{"formula": "Cr2TiSe4", "sg": "C2/m", "xc": "vdW-DF2", "electronic density of states near the Fermi level (within about 0.4 eV) [states/eV per atom]": 0.540, "DOS spin polarization near E_F [%]": 32.88, "largest single-site spin moment (m_max) [μ_B]": 3.089}
{"formula": "LaZrP2", "sg": "R-3m", "xc": "SG4", "electronic density of states near the Fermi level (within about 0.4 eV) [states/eV per atom]": 0.373}
{"formula": "ordered MnAl0.5Ga0.5", "sg": "P4/mmm", "xc": "rVV10", "electronic density of states near the Fermi level (within about 0.4 eV) [states/eV per atom]": 0.579, "DOS spin polarization near E_F [%]": -33.50, "largest single-site spin moment (m_max) [μ_B]": 2.396, "spin-orbit-induced magnetic anisotropy energy (positive for an easy axis) [meV/atom]": 0.168, "magneto-crystalline anisotropy energy (MAE) per volume (positive values favour an easy axis) [MJ/m³]": 2.024, "m_L (most magnetic element) [μ_B]": 0.026}
{"formula": "PdCu3", "sg": "I4/mmm", "xc": "HSE", "electronic density of states near the Fermi level (within about 0.4 eV) [states/eV per atom]": 0.229}
{"formula": "CaF2-type PtAl2", "xc": "HSE", "electronic density of states near the Fermi level (within about 0.4 eV) [states/eV per atom]": 0.337, "arithmetic mean of the Voigt and Reuss shear moduli [GPa]": 41.51, "E_VRH [GPa]": 113.3, "single-crystal elastic constant C11 [GPa]": 186.5, "single-crystal elastic constant C12 [GPa]": 116.8, "single-crystal elastic constant C44 [GPa]": 46.63}
{"formula": "AlTe", "sg": "P6_3/mmc", "xc": "HSE", "electronic density of states near the Fermi level (within about 0.4 eV) [states/eV per atom]": 0.289}
{"formula": "ordered Ag2In0.5Ga0.5", "sg": "Amm2", "case": "1:1 superlattice", "xc": "HSE", "electronic density of states near the Fermi level (within about 0.4 eV) [states/eV per atom]": 0.245}
{"formula": "Y4Ru2Zn2BC", "sg": "Pmma", "case": "2:2 superlattice", "xc": "r²SCAN", "electronic density of states near the Fermi level (within about 0.4 eV) [states/eV per atom]": 0.432}
{"formula": "Ti2Pt2CuPdAu2", "sg": "P-4m2", "case": "2 + 2 superlattice", "xc": "r²SCAN", "electronic density of states near the Fermi level (within about 0.4 eV) [states/eV per atom]": 0.577}
{"formula": "PtAg3", "sg": "Pm-3m", "xc": "TM", "remark": "doubtful", "electronic density of states near the Fermi level (within about 0.4 eV) [states/eV per atom]": 0.292}
{"formula": "TaCo2Al", "sg": "Fm-3m", "experiment": "ordered moment = 0.75 μB (for Co)", "xc": "PBEsol+SOC", "electronic density of states near the Fermi level (within about 0.4 eV) [states/eV per atom]": 0.548, "largest single-site spin moment (m_max) [μ_B]": 0.974, "largest absolute orbital contribution to an atom's magnetic moment [μ_B]": 0.055}
{"formula": "WBO4", "sg": "I-4", "xc": "LDA", "electronic density of states near the Fermi level (within about 0.4 eV) [states/eV per atom]": 0.413}